crystal & space group & system & observed & method & remark & result \\
\hline
Al1 Au1 & Pm-3m, no. 221 & - & - & r²SCAN+D3(BJ) & - & volume 15.8 Å³ per atom \\
GdRuGeSi & Immm & - & - & PBE+U & - & volume 18.9 Å³ per atom \\
Al2 B3 Ga1 N6 & P3m1, no. 156 & under 4 GPa & - & r²SCAN+rVV10 & - & change in volume -2.247 % \\
Mg2CdZnO4 & P4/mmm & - & - & WC & doubtful: it includes the strain energy of another functional's geometry & formation energy -1.88 eV per atom \\
ordered Ge0.25Si0.75O2 & Immm, no. 71 & - & - & PBEsol & - & volume 8.3 Å³ per atom \\
Co1 Mo1 Ni1 Si6 & I4mm, no. 107 & biaxial ε∥ = -1.5%, (001) plane & - & PBE & - & density of states within about 0.2 eV of the Fermi level 0.318 states/eV per atom; energy relative to the unstrained cell 3.794 meV/atom; mean in-plane stress, positive in tension -2.784 GPa \\
Mo5B6 & Cmmm & -1.5% biaxial strain in the (001) plane & - & MACE-MPA-0 (machine-learned potential) & - & volume 9.8 Å³ per atom \\
Pb2HfZrO6 & R3m & - & - & PBE0 & doubtful: the step to a band edge, which was taken from another method's bands, may not hold here & computed band gap 5.14 eV \\
Cd8SSe7 & Pm & +4.5% shear strain between [100] and [001] & - & PBEsol & - & energy relative to the unstrained cell 2.305 meV/atom; shear stress 0.587 GPa \\
Nb1 O2 & I41/amd, no. 141 & -0.5% [110] uniaxial strain & - & r2SCAN & - & mean transverse strain 0.179 % \\
ordered Ge0.5Si0.5O2 & P21/c, no. 14 & -1% [001] uniaxial strain & - & PBEsol & - & volume 8.7 Å³ per atom \\
YHg & Pm-3m & - & - & PBEsol & - & density of states within about 0.2 eV of the Fermi level 1.054 states/eV per atom; mean Fermi velocity 3.596 10⁵ m/s; Drude plasma energy (mean over directions) 4.523 eV; resistivity times mean free path, ρλ (mean over directions) 11.85 10⁻¹⁶ Ω m² \\
ordered Ge0.75Si0.25 & P3m1, no. 156 & - & - & HSE06 & - & computed band gap 0.53 eV \\
Sn5Ge3Si4 & P3m1 & -4.5% uniaxial strain along [1-100] & - & PBEsol & - & volume 25.8 Å³ per atom \\
MnCo2Au & Pmm2 & - & - & PBE & - & volume 13.5 Å³ per atom \\
ordered Hf0.5Ti0.5SiO4 & I-4m2, no. 119 & - & - & SevenNet-0 (machine-learned potential) & - & formation energy -3.00 eV per atom \\
ordered SrTi0.5Zr0.5O3 & P4/mmm, no. 123 & - & - & PBEsol & - & computed band gap 2.29 eV \\
Be1 Cu2 & Fd-3m, no. 227 & - & - & PBEsol & without LO-TO splitting & highest zone-center phonon frequency 439 cm⁻¹ \\
chalcopyrite-type LiPN2 & - & biaxial ε∥ = -1.5%, (001) plane & - & GW (G0W0 from PBE) & - & computed band gap 5.27 eV \\
O4 Ru1 & C2/c, no. 15 & biaxial ε∥ = -0.75%, (100) plane & - & r²SCAN+D3(BJ) & doubtful & hole mass (harmonic mean over directions) 2.413 m_e \\
TiSn3S8 & Pm & +1.6% biaxial strain in the (001) plane, other dimensions held & - & r²SCAN+rVV10 & doubtful: the gap is so narrow that the bands may be crossed or inverted & computed smallest direct gap 0.515 eV \\
monoclinic InSe & C2/m, no. 12 & - & InSe (γ (3R), R3m): highest zone-centre phonon = 225 cm⁻¹ (single crystal, A1 nonpolar mode, Raman scattering) & LDA & without LO-TO splitting & highest zone-center phonon frequency 218 cm⁻¹ \\
Au1 Pd1 & R-3m, no. 166 & biaxial ε∥ = -1%, (10-10) plane & - & PBEsol & - & density of states within about 0.2 eV of the Fermi level 0.653 states/eV per atom; mean Fermi velocity 5.086 10⁵ m/s; energy relative to the unstrained cell 2.528 meV/atom; mean in-plane stress, positive in tension -2.520 GPa \\
ordered W0.5Mo0.5SSe & - & nanosheet & - & LDA & - & electron affinity 4.13 eV \\
O6 Sc1 Sr2 Ta1 & C2/c, no. 15 & - & - & PBEsol & without LO-TO splitting & highest zone-center phonon frequency 826 cm⁻¹ \\
ordered Ge0.125Si0.875C & R3m, no. 160 & - & - & GFN1-xTB (tight binding) & - & computed band gap 2.21 eV \\
3R-CuAlO2 & - & - & - & r2SCAN & - & computed band gap 2.25 eV \\
Cd1 Mn1 Se1 Te1 & Cm, no. 8 & - & - & PBE & - & mean electron effective mass 0.15 electron masses \\
TiTa2Nb2Ru5 & P4/mmm & at 5 GPa & - & SevenNet-0 (machine-learned potential) & - & volume 15.5 Å³ per atom \\
GaAlO3 & R3c & - & GaAlO3 (alloy, R-3c): band gap = 6.45 eV (film, XPS energy-loss onset) & HSE06@PBE & - & computed band gap 5.31 eV \\
breithauptite (NiSb) & P63/mmc & - & volume = 17.22 Å³/atom (diffraction) & PBE & - & volume 17.6 Å³ per atom \\
Al1 Ni2 Sb1 Ti2 & R3m, no. 160 & biaxial ε∥ = +1.6%, (0001) plane & - & PBEsol & - & mean electron effective mass 0.84 electron masses \\